{"compound": "Re3Rh5", "space_group": "Pmm2, orthorhombic", "method": "MACE-MPA-0 (machine-learned potential)", "remark": "without LO-TO splitting", "highest phonon wavenumber at q = 0 (without LO–TO splitting) [cm⁻¹]": 218}
{"compound": "rutile SnO2", "system": "uniaxially strained by +0.75% along [100]", "method": "rigid-ion Morse (force field)", "remark": "without LO-TO splitting", "highest phonon wavenumber at q = 0 (without LO–TO splitting) [cm⁻¹]": 853, "measured": "unstrained SnO2 (rutile, P42/mnm): highest zone-centre phonon = 779.2 cm⁻¹ (powder, Raman)"}
{"compound": "Sn5C4Ge", "space_group": "P3m1", "method": "PET-OMAD-S (machine-learned potential)", "remark": "doubtful: it relaxed to a cell whose proportions differ from the given one's by over 8%; without LO-TO splitting", "highest phonon wavenumber at q = 0 (without LO–TO splitting) [cm⁻¹]": 636}
{"compound": "Cu2Co5Ni", "space_group": "P4/mmm", "method": "PET-OMat-S (machine-learned potential)", "remark": "without LO-TO splitting", "highest phonon wavenumber at q = 0 (without LO–TO splitting) [cm⁻¹]": 264}
{"compound": "Ti3CN2", "space_group": "C2/m, monoclinic", "method": "GFN1-xTB (tight binding)", "remark": "without LO-TO splitting", "highest phonon wavenumber at q = 0 (without LO–TO splitting) [cm⁻¹]": 558}
{"compound": "HfSe2", "space_group": "P2_1/c, monoclinic", "system": "(100)-plane biaxial strain: +1%", "method": "r²SCAN", "remark": "without LO-TO splitting", "highest phonon wavenumber at q = 0 (without LO–TO splitting) [cm⁻¹]": 241}
{"compound": "AlN", "space_group": "Fm-3m, cubic", "system": "at a pressure of 3 GPa", "method": "r²SCAN", "remark": "without LO-TO splitting", "highest phonon wavenumber at q = 0 (without LO–TO splitting) [cm⁻¹]": 480, "measured": "AlN (F-43m): highest zone-centre phonon = 646 cm⁻¹ (film, infrared spectroscopic ellipsometry)"}
{"compound": "NbN", "space_group": "I4_1md, tetragonal", "system": "(001)-plane biaxial strain: -0.75%", "method": "GGA-PBE", "remark": "without LO-TO splitting", "highest phonon wavenumber at q = 0 (without LO–TO splitting) [cm⁻¹]": 575}
{"compound": "InSbSeTe2", "system": "sheet, on the lattice of BiSbSeTe2", "method": "PET-OMat-S (machine-learned potential)", "remark": "without LO-TO splitting", "highest phonon wavenumber at q = 0 (without LO–TO splitting) [cm⁻¹]": 166}
{"compound": "CaPb3I8", "system": "2D slab, +3% equibiaxial in-plane strain", "method": "r2SCAN+rVV10", "remark": "without LO-TO splitting", "highest phonon wavenumber at q = 0 (without LO–TO splitting) [cm⁻¹]": 168}
{"compound": "In7PAs5Sb", "space_group": "R3m", "method": "GFN1-xTB (tight binding)", "remark": "without LO-TO splitting", "highest phonon wavenumber at q = 0 (without LO–TO splitting) [cm⁻¹]": 333}
{"compound": "Au6AsPO8", "space_group": "P23, cubic", "method": "SevenNet-l3i5 (machine-learned potential)", "remark": "without LO-TO splitting", "highest phonon wavenumber at q = 0 (without LO–TO splitting) [cm⁻¹]": 841}
{"compound": "TiNbCSi", "space_group": "R3m", "method": "SevenNet-l3i5 (machine-learned potential)", "remark": "without LO-TO splitting", "highest phonon wavenumber at q = 0 (without LO–TO splitting) [cm⁻¹]": 538}
{"compound": "PbHg2Zn2S5", "space_group": "Imm2, orthorhombic", "method": "MACE-MPA-0 (machine-learned potential)", "remark": "without LO-TO splitting", "highest phonon wavenumber at q = 0 (without LO–TO splitting) [cm⁻¹]": 289}
{"compound": "Zr2Se3S3", "system": "sheet", "method": "GGA-PBE", "remark": "without LO-TO splitting", "highest phonon wavenumber at q = 0 (without LO–TO splitting) [cm⁻¹]": 520}
{"compound": "In3BN4", "space_group": "Cm, monoclinic", "method": "PET-MAD-S 1.6 (machine-learned potential)", "remark": "without LO-TO splitting", "highest phonon wavenumber at q = 0 (without LO–TO splitting) [cm⁻¹]": 912}
{"compound": "Cd2HgSe3", "space_group": "I-4m2, tetragonal", "method": "PET-OMAD-S (machine-learned potential)", "remark": "without LO-TO splitting", "highest phonon wavenumber at q = 0 (without LO–TO splitting) [cm⁻¹]": 181}
{"compound": "SnSiO4", "space_group": "P2_1/c, monoclinic", "system": "at a pressure of 4 GPa", "method": "GGA-PBEsol", "remark": "without LO-TO splitting", "highest phonon wavenumber at q = 0 (without LO–TO splitting) [cm⁻¹]": 840}
{"compound": "HfPd4AuZn2", "space_group": "R-3m, rhombohedral", "method": "PET-MAD-S 1.6 (machine-learned potential)", "remark": "without LO-TO splitting", "highest phonon wavenumber at q = 0 (without LO–TO splitting) [cm⁻¹]": 162}
{"compound": "WMn", "space_group": "Pm-3m, cubic", "method": "GGA-PBEsol", "remark": "not the ground state; without LO-TO splitting", "highest phonon wavenumber at q = 0 (without LO–TO splitting) [cm⁻¹]": 148}
{"compound": "YNbO4", "space_group": "Cmmm, orthorhombic", "method": "GGA-PBEsol", "remark": "without LO-TO splitting", "highest phonon wavenumber at q = 0 (without LO–TO splitting) [cm⁻¹]": 785, "measured": "YNbO4 (M fergusonite (monoclinic), C2/c): highest zone-centre phonon = 832 cm⁻¹ (Raman-active modes only, Raman spectroscopy)"}
{"compound": "Li2Mg2CS", "space_group": "P4mm", "method": "PET-MAD-S 1.6 (machine-learned potential)", "remark": "without LO-TO splitting", "highest phonon wavenumber at q = 0 (without LO–TO splitting) [cm⁻¹]": 530}
{"compound": "GeSi7", "space_group": "P-43m, cubic", "method": "GGA-PBEsol", "remark": "without LO-TO splitting", "highest phonon wavenumber at q = 0 (without LO–TO splitting) [cm⁻¹]": 506}
{"compound": "B1 ScN", "system": "(001)-plane biaxial strain: -1%", "method": "GGA-PBE", "remark": "without LO-TO splitting", "highest phonon wavenumber at q = 0 (without LO–TO splitting) [cm⁻¹]": 314, "measured": "ScN (Fm-3m): highest zone-centre phonon = 340.7 cm⁻¹ (film, spectroscopic ellipsometry)"}